1. CuPt11O16 (I-42m): r2SCAN ΔHf -0.57 eV/atom
2. Dy₂O₄Sr (Pnma, no. 62): HSE06 (remark: 4f levels left out) calculated Eg 5.25 eV
3. rock-salt tin monoselenide: HSE06 with spin-orbit coupling calculated Eg 0.20 eV; vs expt.: SnSe (Pnma): band gap = 0.88 eV (polycrystal, 95% dense, UV-Vis-NIR reflectance)
4. CrO₆RuSr₂ (R3̄, no. 148): r2SCAN cell volume per atom 11.7 Å3/atom
5. In₂P₃RbZn (P4₂/mmc, no. 131): HSE06 calculated min. direct gap 1.17 eV
6. BeBr₂Li₂Te (R3m, no. 160): HSE06 calculated min. direct gap 3.71 eV
7. Ti6PdSb2 (P-62m): PBEsol magnetic moment 0.00 μ_B/atom
8. CaCrLuO₄ (Pc, no. 7): r2SCAN+U largest atomic magnetic moment 2.37 Bohr magnetons, magnetisation μ0M 0.00 T, lowest energy among non-FM spin configurations, referenced to FM -23.9 meV per magnetic atom